Computed values

Within DD-r²SCANH, a neutral oxygen vacancy defect (next to 2 Hf and 2 Zn) in Zn<sub>2</sub>HfO<sub>4</sub> (Imma) (28-atom supercell) is found to have a calculated widest band gap in the vicinity of the Fermi level of 4.062 eV and a calculated gap between the highest occupied and lowest unoccupied levels of 4.062 eV.
Within rVV10, ordered HfS<sub>1.25</sub>Se<sub>0.75</sub> (P3m1) is found to have a calculated widest band gap in the vicinity of the Fermi level of 0.647 eV and a calculated gap between the highest occupied and lowest unoccupied levels of 0.647 eV.
Within RS-DDH, antimony replacing gallium in 3R-CuGaO<sub>2</sub> (with 25% antimony) is found to have a calculated widest band gap in the vicinity of the Fermi level of 2.191 eV and a calculated gap between the highest occupied and lowest unoccupied levels of 2.191 eV. In the lab, undoped CuGaO2 (R-3m) shows a band gap of 2.55 eV (powder, optical absorption).
Ba2CN2I2 (C2/m) was studied in TM, where its calculated widest band gap in the vicinity of the Fermi level equals 3.448 eV and its calculated gap between the highest occupied and lowest unoccupied levels equals 3.448 eV.